{"compound": "orthorhombic tridymite (silica)", "space_group": "C222_1", "experiment": "volume 15.08 Å³/atom (diffraction)", "method": "DFT (PBE)", "mean atomic volume [A^3/atom]": 15.7}
{"compound": "TiSiO4", "space_group": "Pmma", "system": "+0.75% biaxial strain in the (001) plane", "method": "DFT (PBE)", "mean atomic volume [A^3/atom]": 20.9}
{"compound": "Cu (copper)", "space_group": "I4/mmm", "experiment": "Cu (Fm-3m): volume 11.58 Å³/atom (diffraction)", "method": "EAM (force field)", "mean atomic volume [A^3/atom]": 11.8}
{"compound": "Al6MoNb", "space_group": "P-6m2", "system": "at 2.5 GPa", "method": "MACE-MPA-0 (machine-learned potential)", "mean atomic volume [A^3/atom]": 15.0}
{"compound": "HgNdMgRb", "space_group": "F-43m", "method": "DFT (PBEsol)", "remark": "not the ground state", "mean atomic volume [A^3/atom]": 32.7}
{"compound": "CuPt", "space_group": "Pmmn", "method": "DFT (PBEsol)", "mean atomic volume [A^3/atom]": 13.4}
{"compound": "Sn3HfO8", "space_group": "Cmmm", "system": "at 4.5 GPa", "method": "CHGNet 0.3.0 (machine-learned potential)", "mean atomic volume [A^3/atom]": 11.0}
{"compound": "wurtzite aluminum phosphide", "method": "DFT (PBEsol)", "mean atomic volume [A^3/atom]": 20.5}